[HSE] B1 Ni6 Sc2 [Fm-3m]: E_form = -0.50 eV atom⁻¹
[SCAN] ordered Mg0.5Cd0.25Zn0.25O [Cmmm] (remark: doubtful: it includes the strain energy of another functional's geometry): E_form = -2.16 eV atom⁻¹
[r²SCAN] Al1 Ba2 O4 [I4/mmm]: E_form = -2.79 eV atom⁻¹
[GGA-PBEsol] Ge1 N1 Ti2 [P6_3/mmc]: E_form = -1.37 eV atom⁻¹
[DFT-LDA] Hf1 Ta1 Te6 Zr1 [P3m1] (remark: doubtful: it includes the strain energy of another functional's geometry): E_form = -0.64 eV atom⁻¹
[r²SCAN+D4+SOC] Hg8SeTe7 [Pmm2]: E_form = -0.21 eV atom⁻¹
[BEEF-vdW] Pd2In [C2/m]: E_form = -0.50 eV atom⁻¹ [measured: Pd2In (Pnma): formation enthalpy -181.2 kJ/mol (powder, 320 K, liquid-tin solution calorimetry)]
[r²SCAN+rVV10] Mn16PbGe [C2/m] (remark: doubtful: it includes the strain energy of another functional's geometry): E_form = 0.52 eV atom⁻¹
[PET-OMat-S (machine-learned potential)] In1 N4 Sr8 [R-3m]: E_form = -0.51 eV atom⁻¹
[r²SCAN] Mg8 S16 Si3 Ti1 [Pm]: E_form = -1.39 eV atom⁻¹
[r²SCAN-L] Hf2 Si4 Ta1 V1 [Pmm2] (remark: doubtful: it includes the strain energy of another functional's geometry): E_form = -0.22 eV atom⁻¹
[HSE] MgTiF6 (magnesium hexafluorotitanate) [R-3]: E_form = -3.67 eV atom⁻¹